First-principles data

* BaY2O4 (No. 227): LAK computed band gap 3.91 eV
* HfW2O8 (No. 164), (0001) in-plane biaxial strain of +1.6%: r2SCAN+D3(BJ)-ATM+SOC computed band gap 4.12 eV
* InScGaB2N5 (No. 8): evGW@r2SCAN computed band gap 2.85 eV
* NaSbTe2 (No. 160): hybrid DFT (HSE06) computed band gap 0.88 eV [experiment: NaSbTe2 (alloy, Fm-3m): band gap 0.47 eV]
* In5GaNP4As (No. 146): LC-ωPBE computed band gap 5.49 eV
* Cs2PbZn2Te4 (C2/m): M11 computed band gap 5.93 eV
* CsK4CuO2Se (No. 123), under uniaxial strain of +0.75% in the [001] direction: mBEEF computed band gap 1.60 eV
* RbPbIrH6 (No. 156), using the CsPbIrH6 cell parameters: DD-r2SCANH computed band gap 3.63 eV
* Cu2TeS (Cmc21), on the lattice of Ag2TeS: hybrid DFT (HSE06) (remark: doubtful) computed band gap 0.52 eV
* ZrTi2Pd3Zn6 (No. 44): hybrid DFT (HSE06) computed band gap 0.00 eV
* Au2POF5 (No. 44), using the Ag2POF5 cell parameters: r2SCANh computed band gap 2.15 eV
* Fe2Co (No. 12): PBEsol+DMFT computed band gap 0.00 eV
* TaNb2Mo5 (No. 139), using the TaW2Mo5 cell parameters: hybrid DFT (HSE06) computed band gap 0.00 eV
* zinc blende AlP, (111) in-plane biaxial strain of -1.6%: DFT (PBEsol) computed band gap 1.31 eV [experiment: unstrained AlP (F-43m): band gap 2.5 eV (4 K, excitonic edge of the indirect gap)]
* Ba2Nb2O7 (No. 12), under uniaxial strain of -3% in the [010] direction: hybrid DFT (HSE06) computed band gap 5.81 eV
* Cs3AgBr2 (No. 139): hybrid DFT (HSE06) computed band gap 2.04 eV
* CuTl2PS2 (No. 119): hybrid DFT (HSE06) computed band gap 0.00 eV
* hexagonal Na3Sb: TPSSh computed band gap 1.05 eV [experiment: band gap 1.1 eV (hexagonal, n-type photocathode)]
* Cu3Ni3Sn2 (No. 69): DFT (PBEsol) computed band gap 0.00 eV
* ordered Si0.25Ge0.75O2 (No. 81), (001) in-plane biaxial strain of +1.2%: hybrid DFT (HSE06) computed band gap 6.15 eV
* ScYN2 (P-3m1): DFT-LDA computed band gap 0.00 eV
* ZrGeO4 (No. 88), (001) in-plane biaxial strain of -1.5%: hybrid DFT (HSE06) computed band gap 5.98 eV
* LiPd2Si (No. 225): MS1 computed band gap 0.00 eV
* CaNiF6 (R-3), +1.5% uniaxial strain along [1-100]: DFT (r2SCAN) computed band gap 2.35 eV